Calculated properties

When tetradymite-type Bi2Te2Se (space group R-3m) is calculated with PBE0, the calculated band gap is 1.18 eV. When it is measured, the band gap is 0.3 eV.
We ran GGA-PBEsol on BaRhPO₆ (space group P3̄1c, #163) and found that its calculated band gap is 0.00 eV.
We ran HSE on stannite copper cadmium tin selenide (space group I4̄2m, #121) ([100], [001] shear strain component = +6.75%) and found that its calculated band gap is 0.48 eV. When unstrained Cu2CdSnSe4 (tetragonal, I-42m) is measured, the band gap is 0.89 eV.
We ran GGA-PBEsol on SiGe₇ (space group P4̄m2, #115) (at 3 GPa) and found that its calculated band gap is 0.28 eV.
When HfZrTaSe₆ (space group P3m1, #156) (biaxial ε_∥ = +0.5%, (0001) plane) is calculated with r2SCAN+D3(BJ), the calculated band gap is 0.00 eV.
When Ca₂Pd₂Zn (space group Immm, #71) ([010], [100] shear strain component = +3.6%) is calculated with HSE12, the calculated band gap is 0.00 eV.
When CuIn₂AsSe₂ (space group I4̄m2, #119) is calculated with PBEsol0, the calculated band gap is 1.09 eV.
We ran HSE06+D3 on thiourea (CH₄N₂S) (space group Pnma, #62) and found that its calculated band gap is 4.58 eV.
When TiMnCoPt (space group Pmmm) is calculated with GGA-PBEsol, the calculated band gap is 0.00 eV.
When AgHgSI (space group Pmma, #51) (ε_biax = +2.4% in the (001) plane, all other strains zero) is calculated with SCAN, the calculated band gap is 1.57 eV.
We ran rev-vdW-DF2 on C4H6O2 (space group P21/c) (at 6 GPa) and found that its calculated band gap is 4.70 eV.
When C₅H₈BrIN₂OTe (space group P1̄, #2) is calculated with SCAN0, the calculated band gap is 3.64 eV.
We ran LDA on niobium monoxide (space group P6̄m2, #187) and found that its calculated band gap is 0.00 eV. As measured, NbO (Pm-3m) has a band gap of 0 eV (a metal, no gap).
When Li2MgTiS4 (space group I-4) is calculated with HSE12s, the calculated band gap is 3.64 eV.
We ran GGA-PBEsol on Ir₂CoZn (space group C2/m, #12) (parallel spins) and found that its calculated band gap is 0.00 eV.
We ran rev-vdW-DF2 on tungsten triselenide (space group P4̄2₁m, #113) and found that its calculated band gap is 0.00 eV.
When BaZn₂Bi₂ (space group I4/mmm, #139) (under uniaxial strain of +1% in the [110] direction) is calculated with BEEF-vdW, the calculated band gap is 0.00 eV.
We ran GGA-PBEsol on WTeO₆ (space group R3̄, #148) and found that its calculated band gap is 1.83 eV.
When magnesium metasilicate (space group P2₁/c, #14) is calculated with DD-PBE0, the calculated band gap is 8.53 eV. In the lab, MgSiO3 (enstatite, Pbca) shows a band gap of 8.8 eV (300 K, normal-incidence specular reflectance).
We ran HSE on dicesium uranyl tetrachloride (space group C2/m, #12) and found that its calculated band gap is 4.20 eV.
We ran HSE on RuPd₄PtSi₃ (space group Amm2, #38) and found that its calculated band gap is 0.00 eV.
We ran v2-sregTM on Ti8C2N3 (space group C2/m) (at 12 GPa) and found that its calculated band gap is 0.00 eV.
We ran HSE on MgZr2Pt9 (space group P4/mmm) (+2% biaxial strain in the (110) plane, other dimensions held) and found that its calculated band gap is 0.00 eV.
We ran r²SCAN on Na4AlGaF10 (space group C2/m) (+3.6% shear strain between [100] and [010]) and found that its calculated band gap is 6.70 eV.